DFT results

| Compound | Symmetry | System | lab value | Method | Remark | Result |
|---|---|---|---|---|---|---|
| Ag$_{2}$O$_{3}$ | Fdd2, no. 43 | - | - | hybrid DFT (HSE06) | - | longest Ag bond length in the first coordination shell 2.041 Å |
| AlMnSb$_{2}$O$_{8}$ | Cmmm, no. 65 | keeping the CrMnSb$_{2}$O$_{8}$ lattice | - | PBEsol+DMFT | - | largest local d moment surviving at long times in the paramagnet 3.922 μ_B; largest instantaneous d-shell magnetic moment 3.995 μ_B |
| CaI$_{2}$ | Pnma, no. 62 | - | - | HSEsol+SOC | - | mean atomic volume 40.8 Å³ per atom |
| Sr4Ir4Ga2PbGe | I4mm | - | - | DFT (r2SCAN) | - | DOS within ~0.4 eV of E$_{F}$ 0.465 states/eV per atom |
| Hf$_{5}$S$_{4}$ | I4/m, no. 87 | - | - | DFT (r2SCAN) | doubtful | DOS within ~0.2 eV of E$_{F}$ 0.428 states/eV per atom |
| In3Se4 | R-3m | at 2 GPa | - | BEEF-vdW | - | DOS within ~0.2 eV of E$_{F}$ 0.178 states/eV per atom |
| RuWO$_{5}$ | C2/c, no. 15 | - | - | DFT-PBEsol | - | enthalpy of formation -1.49 eV atom⁻¹ |
| Mn$_{3}$Al$_{2}$Ge | Cmmm, no. 65 | - | - | HSEsol | - | DOS within ~0.2 eV of E$_{F}$ 0.423 states/eV per atom; near-E$_{F}$ spin polarization -44.99 %; max. atomic spin moment m$_{s}$ 3.385 μ_B |
| MnBO$_{3}$ | R$\bar{3}$c, no. 167 | - | - | DFT-PBEsol | - | enthalpy of formation -2.05 eV atom⁻¹ |
| ScB$_{3}$N$_{4}$ | P$\bar{4}$3m, no. 215 | P$\bar{4}$2m-type ordering | - | DFT (r2SCAN) | - | median photon energy of the optical transitions 8.886 eV |
| K$_{2}$PtI$_{3}$Br | Amm2, no. 38 | - | - | DFT (r2SCAN) | - | enthalpy of formation -1.23 eV atom⁻¹ |
| TaCoIrNi | Pmmm, no. 47 | - | - | vdW-DF-C09 | - | magnetic moment 0.15 μB/atom |
| Zn$_{7}$CuO$_{8}$ | P4/mmm, no. 123 | - | - | hybrid DFT (HSE06) | - | magnetic moment 0.06 μB/atom |
| La$_{4}$Zn$_{4}$SiGe$_{3}$ | C2, no. 5 | - | - | DFT (LDA) | doubtful: it includes the strain energy of another functional's geometry | enthalpy of formation -0.67 eV atom⁻¹ |
| VSi$_{2}$ | I4/mmm, no. 139 | - | VSi2 (P6222): bulk modulus = 167.2 GPa (single crystal, Hill average of measured single-crystal elastic constants) | DFT-PBEsol | - | bulk modulus K 185 GPa |
| Mg5CrNi2O8 | P4/mmm | - | - | hybrid DFT (HSE06) | - | magnetic moment 0.47 μB/atom |